Calculated properties

Formula & Space group & Case & Method & Result & observed \\
\hline
H2NiO2 & P-3m1 & - & rev-vdW-DF2 & lattice constant a 3.143 angstrom; cell length c 4.445 angstrom & a = 3.126, c = 4.605 Å (X-ray powder diffraction) \\
Al4P3Sb & Amm2 & - & r2SCAN & lattice constant a 3.991 angstrom; length of lattice vector b 7.997 angstrom; cell length c 11.30 angstrom & - \\
body-centered tetragonal BLi3N2 & - & C dopant on a N site (CN), 1 in 8 & PBEsol & lattice constant a 6.554 angstrom; cell length c 10.54 angstrom; average distance from the dopant site to its nearest neighbor 1.449 angstrom; relative change in mean atomic volume 2.938 % & - \\
orthorhombic MoSi4W & Cmmm & - & PBEsol & lattice constant a 4.522 angstrom; length of lattice vector b 7.816 angstrom; cell length c 4.521 angstrom; density 8.149 g/cc; average distance from each atom to its closest neighbor 2.587 angstrom; mean separation ⟨d⟩ between tungsten and its 10 closest neighbors 2.606 angstrom & - \\